Computed values

Task: estimate the RPBE result for a neutral Sn vacancy in ZnSnN2 in R3m (28-atom cell) (remark: doubtful: the moment doesn't fit the electron count, so bands are partly filled on this k-mesh).
Answer: total spin magnetic moment of the cell 1.699 μ_B and largest atomic spin magnetic moment 1.073 μ_B

Task: estimate the DFT (LDA) result for the (100) surface plane of In2AlAs3 in Imm2 (6.3 Å thick film).
Answer: ionization potential 5.15 eV

Task: estimate the DFT (r2SCAN) result for Sn substituting for Al (site 3 of 3) in ZrAl3 in C2/m (1 in 24) (remark: doubtful: it includes the strain energy of another functional's geometry).
Answer: substitution energy 0.84 eV

Task: estimate the PBE+D3(BJ) result for an ultrathin sheet of 2H-CdI2 (number of layers: 3).
Answer: theoretical band gap Eg 2.33 eV
When CdI2 (P-3m1) is measured, the band gap is 3.48 eV (an indirect gap, at 77 K, by optical absorption, on a single crystal).

Q: What does PBE+D3(BJ) give for SeO3 in Pnma (remark: doubtful: it includes the strain energy of another functional's geometry)?
A: The E_form is -0.16 eV atom⁻¹.
Measurements on SeO3 (tetragonal, P-421c) find a formation enthalpy of -167 kJ/mol.

Task: estimate the WC result for the (010) surface of BiSbSeTe2 in Cm (8.5 Å film).
Answer: electron affinity (EA) 3.95 eV

Q: What does DFT-PBEsol give for InGa2P2As in Cm?
A: The lowest zone-center optical phonon frequency (negative if imaginary) is 70.05 1/cm.

Q: What does DFT-PBE give for GaAl2PAs2 in I-4m2?
A: The orientationally averaged effective hole mass (harmonic average) is 0.212 m_e.

Task: estimate the rev-vdW-DF2 result for Sb substituting for Pb in L12 Pt3Pb in Pm-3m (1 in 8).
Answer: electronic density of states near the Fermi level (within about 0.4 eV) 0.427 states/eV per atom

Task: estimate the DFT-PBE result for an ultrathin sheet of ZrSn3Se8.
Answer: electron affinity (EA) 5.79 eV

Task: estimate the DFT (r2SCAN) result for NaNbO3 in R3c.
Answer: theoretical band gap Eg 3.10 eV
Experiment gives NaNbO3 (Pbcm) a band gap of 3.4 eV (photoconductivity).

Q: What does DFT (r2SCAN) give for a V_{Sb}^0 center in TiSb2 in I4/mcm (24 atoms per supercell)?
A: The electronic density of states near the Fermi level (within about 0.4 eV) is 0.530 states/eV per atom.